When CsLa₃SnTe₃ [Pmmn] is calculated with HSE06, the calculated minimum direct energy gap is 0.21 eV.
When the (110) surface of LuPa3N4 [P4/nmm] is calculated with r2SCAN, the specific surface energy is 1.71 J/m².
We ran PBEsol on Y₄Pt₂N [Fd3̄m] and found that its enthalpy of formation is -1.22 eV per atom.
When Fe₃Rh₄Al [Im3̄m] is calculated with r2SCAN, the net magnetization is 1.67 μB/atom.
We ran PET-MAD, by classical dynamics on Zr₆SiSb₂ [P6̄2m] (temperature: 1800) and found that its average coefficient of linear thermal expansion between 300 K and 1800 K from MD simulations using a universal machine-learning potential is 7.6 ppm/K.
We ran r2SCAN on the (101) facet of SrPa₂O₆ [Immm] and found that its specific surface energy is 0.73 J/m².
Experiment gives LaBN2 (P-1) a volume of 12.64 Å³/atom (diffraction). When LaBN₂ [R3̄c] is calculated with r2SCAN+rVV10, the volume is 12.9 Å3/atom.
We ran r2SCAN on Sr₂MgSi₂ [P4/mbm] and found that its calculated band gap E_g is 0.00 eV.
We ran r2SCAN+U (on a learned potential's structures, which DFT didn't relax again where its forces were small, with any size correction from that potential's own relaxations) on KCoO₂ [P4/nmm] (ion: O, by: vacancy, charge: -2, directions: 1) (remark: here with no correction for the supercell's size) and found that its migration barrier for O²⁻ by vacancies along the easiest path is 1.47 eV.
We ran r2SCAN+U on UVO₅ [Pbcm] and found that its compression modulus is 163 GPa.
We ran r2SCAN+rVV10 on Lu₂BiO₂ [I4/mmm] and found that its shear modulus is 40 GPa and its modulus of elasticity is 104 GPa.
When ScCu₄Al [F4̄3m] is calculated with LDA, the enthalpy of formation is -0.32 eV per atom.
We ran OFR2 on IrPt6CuSi4 [P-43m] and found that its net magnetization is 0.00 μB/atom.
When Nb₂CrB₂ [P4/mbm] is calculated with r2SCAN, the volume is 11.4 Å3/atom.
When Ca₂SnTe₃ [Immm] is calculated with r2SCAN+rVV10, the net magnetization is 0.00 μB/atom.
Measurements on K2Se (Fm-3m) find a density of 2.29 g/cm³ (cubic, 298 K) and a cohesive energy of 175 kcal/mol, or 2.53 eV per atom (298 K). We ran r2SCAN on antifluorite K2Se [Fm-3m] and found that its theoretical density is 2.30 g/cc, its decomposition energy ΔE_d (compound minus competing phases) is -191 meV/atom and its E_coh is 2.71 eV per atom.